At the r2SCAN level, In$_4$C$_3$ in R$\bar{3}$m shows a volume per atom of 17.0 Å^3/atom.

In experiments on unstrained SnCa2O4 (Pbam), the volume is 13.02 Å³/atom (diffraction). According to rigid-ion Morse (force field), SnCa$_2$O$_4$ in Pbam ((001)-plane biaxial strain: +3%) has a volume per atom of 13.7 Å^3/atom.

According to r2SCAN, AcCsF$_4$ in P4/mmm has a wavenumber of the lowest-lying optical phonon at the Brillouin zone centre (negative if imaginary) of 63.29 cm-1, an orientationally averaged electronic relative permittivity ε$_r$,∞ of 2.268, a n$_{avg}$ (long-wavelength limit, mean over directions) of 1.506 and a birefringence Δn (n$_e$ − n$_o$) of -0.011.

At the TASK level, MgCd4Te5 in I-4m2 shows a computed lowest direct bandgap of 2.254 eV.

In the lab, unstrained SiO2 (rutile (stishovite), P42/mnm) shows a highest zone-centre phonon of 967 cm⁻¹ (Raman scattering). According to r2SCAN, beta-cristobalite SiO$_2$ in I$\bar{4}$2d (shear strain of +1.2% between the [110] and [001] directions) (remark: without LO-TO splitting) has a maximum zone-center phonon frequency (no LO-TO splitting) of 1138 cm-1.

At the PBEsol level, NaLiHfF6 in P312 shows a volume per atom of 12.4 Å^3/atom.

According to rVV10, CdI2-type TiTe$_2$ (+1% [1$\bar{1}$00] uniaxial strain) has a density of states within about 0.2 eV of the Fermi energy of 0.525 states/eV per atom, a mean Fermi speed of 3.624 10⁵ m/s, a strain energy per atom of 0.480 meV atom⁻¹ and a uniaxial normal stress (compression negative) of 0.608 GPa.

At the r2SCAN level, Ni$_9$W$_2$Cr in P$\bar{3}$m1 shows a magnetic moment of 0.50 μB per atom.

At the PET-OMat-S (machine-learned potential) level, B$_5$As$_2$Sb$_3$ in Imm2 shows an enthalpy of formation of 0.27 eV/atom.

At the r²SCAN+rVV10 level, PtCo$_2$Fe in P4/mmm shows a volume per atom of 12.3 Å^3/atom.

At the r2SCAN level, Sc4AlGa3 in Cm (remark: doubtful: the cell and its end members may not have kept one structure) shows a mixing energy relative to ScGa and ScAl in the Cmcm structure of 20.66 meV atom⁻¹.

According to r2SCAN, ScYSrTe$_4$ in P2/m ((001)-plane biaxial strain: +0.8%) has a strain energy per atom of 0.992 meV atom⁻¹ and a mean in-plane stress σ$_∥$ (positive = tensile) of 0.545 GPa.